Simulation summary

compound & symmetry & system & functional & bulk modulus [GPa] & expt. \\
\hline
Eu4N3Cl & R-3m & - & DFT-r2SCAN & 84 & - \\
Cs2MgTi5O12 & C2 & - & r2SCAN+rVV10 & 81 & - \\
CuInTe2 & I-42d & - & DFT-r2SCAN & 49 & bulk modulus 36 GPa \\
TiMo$_{2}$N$_{2}$ & P$\bar{3}$m1 & NM calculation & DFT-r2SCAN & 315 & - \\
MnTiO$_{2}$F$_{4}$ & P1 & - & r2SCAN+U & 47 & - \\
HgCdS$_{2}$ & R3m & - & r2SCAN+rVV10 & 62 & - \\
V$_{4}$ReGaC$_{4}$ & P$\bar{6}$m2 & - & DFT-r2SCAN & 260 & - \\
Hf$_{2}$Mo$_{3}$Os & P6$_{3}$/mmc & - & DFT-r2SCAN & 227 & - \\